Computed values

LuCo$_{2}$Ge$_{2}$ [I4/mmm, tetragonal] / vdW-DF-cx (remark: doubtful: it includes the strain energy of another functional's geometry) / formation energy -0.56 eV/atom
ZrW$_{2}$ [P6$_{3}$/mmc, hexagonal] / r²SCAN / formation energy -0.11 eV/atom
AuSn [Pnma, orthorhombic] / r²SCAN / formation energy -0.10 eV/atom [measured: AuSn (P63/mmc): formation enthalpy -30.5 kJ/mol (at 273 K, by metal solution calorimetry)]
Rh$_{3}$Ga [Pmmn, orthorhombic] / PET-OMat-S (machine-learned potential) / formation energy -0.28 eV/atom
BaLa$_{2}$Co [R3m, rhombohedral] / r²SCAN / formation energy 0.05 eV/atom
Ga$_{5}$AlP$_{4}$As$_{2}$ [Pm, monoclinic] / PET-OMAD-S (machine-learned potential) / formation energy -0.39 eV/atom
HfPt$_{4}$S$_{2}$Se$_{8}$ [Cm, monoclinic] / rVV10 / formation energy -0.53 eV/atom
Sc$_{3}$Au$_{2}$Al$_{2}$Zn$_{2}$ [Cm, monoclinic] / r2SCAN+SOC / formation energy -0.67 eV/atom
Cu$_{3}$AgGa$_{4}$O$_{8}$ [R-3m, rhombohedral] / HSE06 / formation energy -1.38 eV/atom
Zr2MoGe2 [P4/mbm] / rev-vdW-DF2 (remark: doubtful: it includes the strain energy of another functional's geometry) / formation energy -0.65 eV/atom
ScCo$_{2}$BSi [I4mm, tetragonal] / r²SCAN / formation energy -0.64 eV/atom
TaMo$_{2}$Se$_{6}$ [Cm, monoclinic] / vdW-DF2 (remark: doubtful: it includes the strain energy of another functional's geometry) / formation energy -0.52 eV/atom
RhNi2Zn3 [P4/mmm] / r²SCAN / formation energy -0.32 eV/atom
Cd2Zn6Se5STe2 [Cm] / PBEsol / formation energy -0.56 eV/atom
Ca$_{2}$Ti$_{2}$S$_{5}$O [Fmm2, orthorhombic] / BEEF-vdW (remark: doubtful: it includes the strain energy of another functional's geometry) / formation energy -1.79 eV/atom
Sr$_{4}$Mg$_{4}$GaSn$_{3}$ [Pm, monoclinic] / LAK (remark: doubtful: it includes the strain energy of another functional's geometry) / formation energy -0.47 eV/atom
BaMgY2O5 [Immm] / vdW-DF-cx (remark: doubtful: it includes the strain energy of another functional's geometry) / formation energy -3.46 eV/atom
V$_{2}$Pt$_{3}$Zn [P4/mmm, tetragonal] / PBEsol / formation energy -0.59 eV/atom
Cr2HfZrN4 [R3m] / r²SCAN (remark: doubtful: it includes the strain energy of another functional's geometry) / formation energy -1.33 eV/atom
Pd$_{3}$Au$_{8}$ [C2/m, monoclinic] / r2SCAN+D3(BJ) (remark: doubtful: it includes the strain energy of another functional's geometry) / formation energy -0.10 eV/atom
SrCa2Mg3O6 [C2/m] / SevenNet-l3i5+D3(BJ) (machine-learned potential) / formation energy -2.79 eV/atom
CaWF$_{6}$ [Fm-3m, cubic] / PBEsol / formation energy -2.92 eV/atom
SrGa6 [P4/mmm] / PBEsol / formation energy -0.27 eV/atom
Na$_{2}$Li$_{2}$HfO$_{4}$ [C2/m, monoclinic] / vdW-DF2 (remark: doubtful: it includes the strain energy of another functional's geometry) / formation energy -2.65 eV/atom